Simulation summary

chalcopyrite CuGaS2 [I-42d] by PBE, under hydrostatic pressure => bulk modulus 76 GPa; vs lab value: bulk modulus 94 GPa (chalcopyrite)
Cs2Se8Sn3Zn [P212121], geometry: r2SCAN-rVV10 by hybrid DFT (HSE06) => calculated band gap 2.0 eV; vs lab value: band gap 2.12 eV (orthorhombic)
rock-salt TmTe [Fm-3m], 4f electrons in the valence by revPBE => formation energy -1.5 eV per atom
antifluorite sodium oxide by revTPSS => formation energy -1.2 eV per atom; vs lab value: formation enthalpy -99.4 kcal/mol, or -1.44 eV/atom (anti-fluorite, 298 K)
zircon dysprosium vanadate by vdW-DF-cx => elastic constant C33 319 GPa, elastic constant C44 46.5 GPa, elastic constant C66 16.6 GPa; vs lab value: C66 15 GPa (tetragonal I4_1/amd, 298 K, Brillouin scattering)
RbClO3 [R3m] by rev-vdW-DF2 => formation energy -0.8 eV per atom; vs lab value: formation enthalpy -392.4 kJ/mol, or -0.8134 eV/atom (298 K)
InRbS2 [C2/c], geometry: r2SCAN-rVV10 by DD-r2SCANH with spin-orbit coupling => calculated least direct gap 4.21 eV
LiGaSe2 [Pna21] by DFT (r2SCAN) => volume 23 Å³ per atom; vs lab value: volume 22.98 Å³/atom (diffraction)
C40 NbSi2 [P6222] by BLYP => magnetic moment 0.0 μB per atom
thorium dioxide [Fm-3m] by r2SCAN0 => lattice constant a 5.582 Å; vs lab value: a = 5.597 Å (cubic)
RbAuCl4 [C2/c] by DFT (LDA) => lattice constant a 11.845 Å, lattice constant b 5.623 Å, lattice constant c 9.536 Å, cell angle β 100.62 degrees; vs lab value: b = 5.902 Å (crystal structure determination, on the paper's own axes)
C40 vanadium disilicide [P6422] by LAK => spin moment of V 0.27 μB
monticellite (calcium magnesium orthosilicate) by DFT (r2SCAN) => elastic constant C66 52.3 GPa
Au3Y [Pmmn] by revPBE+D3 => volume 19 Å³ per atom
rock-salt NaF [Fm-3m], on the r2SCAN structure by HSE06 with spin-orbit coupling => calculated least direct gap 8.61 eV; vs lab value: band gap 11.9 eV
bowieite (rhodium(III) sulfide) by BLYP => lattice constant a 8.736 Å, lattice constant b 6.158 Å, lattice constant c 6.318 Å; vs lab value: a = 8.462, b = 5.985, c = 6.138 Å (diffraction, on the paper's own axes)
pyrite iron disulfide [Pa-3] by r2SCAN+rVV10 => static dielectric constant 19; vs lab value: static permittivity 24.11
YNiGe3 [Cmmm] by r2SCAN+D4 => lattice constant a 4.059 Å, lattice constant b 21.435 Å, lattice constant c 4.066 Å; vs lab value: a = 4.054, b = 21.52, c = 4.062 Å (orthorhombic SmNiGe3-type, 300 K, Cmmm setting, powder x-ray diffraction with Si reference, on the paper's own axes)
cerussite (lead carbonate) [Pnma] by revPBE => calculated least direct gap 3.38 eV; vs lab value: band gap 4.4 eV
Fe2P-type GePt2 [P-62m] by B3LYP => formation energy -0.4 eV per atom
Cr3C2 [Pnma] by OFR2 => magnetic moment 0.0 μB per atom
inverse spinel nickel ferrite [Imma] by r2SCAN+U => bulk modulus 198 GPa; vs lab value: NiFe2O4 (spinel, Fd-3m): bulk modulus 182 GPa
AuLa [Pnma] by r2SCAN+D4 => lattice constant a 7.606 Å, lattice constant b 4.855 Å, lattice constant c 5.915 Å; vs lab value: a = 7.605 Å (single crystal, 295 K, single-crystal X-ray diffraction, on the paper's own axes)
zinc-blende boron phosphide [F-43m] by revTPSS => isotropic shear modulus 163 GPa, isotropic Young's modulus 368 GPa, isotropic Poisson's ratio 0.128, elastic constant C11 341 GPa, elastic constant C12 76.9 GPa, elastic constant C13 76.9 GPa; vs lab value: shear modulus 136 GPa, Young's modulus 324 GPa, Poisson's ratio 0.19, C11 315 GPa (cubic, single crystal, 298 K), C12 100 GPa (293 K)
stannite copper cobalt tin sulfide by DFT (PBEsol) => spin moment of Co 1.76 μB
aragonite calcium carbonate [Pnma] by PBE0 => lattice constant a 5.760 Å, lattice constant b 4.962 Å, lattice constant c 7.967 Å; vs lab value: a = 5.748, b = 4.965, c = 7.964 Å (diffraction, on the paper's own axes)
alpha-TeO2 [P41212] by AM05 => lattice constant a 4.893 Å, lattice constant c 7.526 Å; vs lab value: a = 4.81, c = 7.613 Å (paratellurite, tetragonal)
Ag2GeS3 [Cmc21] by BLYP => formation energy -0.3 eV per atom; vs lab value: formation enthalpy -198 kJ/mol (298 K, EMF)
weissbergite (thallium antimony sulfide) by DFT (r2SCAN) => lattice constant a 6.241 Å, lattice constant b 6.453 Å, cell angle α 101.19 degrees, cell angle β 97.36 degrees, cell angle γ 104.09 degrees; vs lab value: a = 6.123, b = 6.293, c = 11.838 Å (on the paper's own axes)
C15 Zn2Zr [Fd-3m] by r2SCAN+rVV10 => volume 16 Å³ per atom; vs lab value: volume 16.86 Å³/atom (diffraction)
A15 trichromium silicide by optB86b-vdW => formation energy -0.3 eV per atom; vs lab value: formation enthalpy -33 kcal/mol, or -0.358 eV/atom (298 K)
olivine lithium iron phosphate by RPBE => electronic permittivity 3.55